Computed values

[LDA] LiH in Fm-3m, at 5 GPa: V/N = 6.7 Å³/atom; vs measured: LiH (Fm-3m) at ambient pressure: volume 8.45 Å³/atom (diffraction)